Formula; Symmetry; System; Functional; Result; observed
Li3AsO4; Pmn21; +0.5% biaxial strain in the (001) plane; DFT (PBE); "lattice constant a 6.367 Å; cell length b 5.473 Å; unit cell dimension c 5.014 Å; mass per unit volume 3.036 g/cc; mean NN distance 1.820 Å; shortest Li nearest-neighbour distance 1.960 Å"; "Li3AsO4 (Pmn21): a = 6.276 Å (powder X-ray diffraction, on the paper's own axes); unstrained Li3AsO4 (orthorhombic, Pmn21): density 3.07 g/cm³ (288 K)"
La2PdCuSb4; P-4m2, no. 115; -1.5% (001) biaxial strain; DFT (PBEsol); "lattice constant a 4.350 Å; unit cell dimension c 10.20 Å; mass per unit volume 8.040 g/cc; mean NN distance 2.907 Å; shortest Cu nearest-neighbour distance 2.658 Å; longest center-to-vertex distance in the Cu coordination polyhedron 2.658 Å"; -
La2MnCoSi2; P-4m2; +1% biaxial strain in the (001) plane; DFT (PBE); "lattice constant a 4.140 Å; unit cell dimension c 7.146 Å; mass per unit volume 6.073 g/cc; mean NN distance 2.586 Å; shortest Mn nearest-neighbour distance 2.363 Å; longest center-to-vertex distance in the Mn coordination polyhedron 2.363 Å"; -
SnZnO2; P4mm; -; rev-vdW-DF2; "lattice constant a 3.882 Å; unit cell dimension c 4.583 Å; mass per unit volume 5.195 g/cc; mean NN distance 2.073 Å"; -
RbCrMo2O8; P-3, no. 147; -; PBE+U; "lattice constant a 5.680 Å; unit cell dimension c 7.855 Å"; -
CdSnP2; R3m, no. 160; uniaxial strain ε = -0.8% along [1-100]; DFT (PBEsol); "lattice constant a 4.147 Å; unit cell dimension c 20.23 Å; mass per unit volume 4.815 g/cc; mean NN distance 2.497 Å; shortest Cd nearest-neighbour distance 2.483 Å; longest center-to-vertex distance in the Cd coordination polyhedron 2.625 Å"; unstrained CdSnP2 (chalcopyrite, I-42d): density 4.85 g/cm³ (298 K, X-ray)
TiTaGeSi3; C2, no. 5; at a pressure of 4.5 GPa; DFT (PBEsol); "lattice constant a 4.777 Å; cell length b 8.234 Å; unit cell dimension c 4.912 Å; mass per unit volume 7.582 g/cc; mean NN distance 2.538 Å; shortest Ta nearest-neighbour distance 2.571 Å"; -
Hf2S3O; P21; -1.2% biaxial strain in the (001) plane; DFT (PBE); "lattice constant a 5.774 Å; cell length b 5.911 Å; unit cell dimension c 6.663 Å; mass per unit volume 6.882 g/cc; mean NN distance 2.293 Å; shortest O nearest-neighbour distance 2.093 Å"; -
Ti3MoSi4; Pmmm; -2.25% biaxial strain in the (010) plane; DFT (PBEsol); "lattice constant a 3.413 Å; cell length b 4.433 Å; unit cell dimension c 7.343 Å; mass per unit volume 5.259 g/cc; mean NN distance 2.503 Å; shortest Si nearest-neighbour distance 2.494 Å"; -
Mg7SiN6; Ibam, no. 72; -1.6% (001) biaxial strain; DFT (PBE); "lattice constant a 5.402 Å; cell length b 10.11 Å; unit cell dimension c 11.68 Å; mass per unit volume 2.938 g/cc; mean NN distance 1.973 Å; shortest N nearest-neighbour distance 1.757 Å"; -
ordered Sn0.5Ge0.5Se0.5Te0.5; P4/mmm, no. 123; -; DFT (r2SCAN); "lattice constant a 4.293 Å; unit cell dimension c 5.965 Å; mass per unit volume 6.009 g/cc; mean NN distance 2.982 Å"; -
TiTa2Ni3; P-3, no. 147; -; DFT (PBE); "lattice constant a 7.365 Å; unit cell dimension c 5.406 Å"; -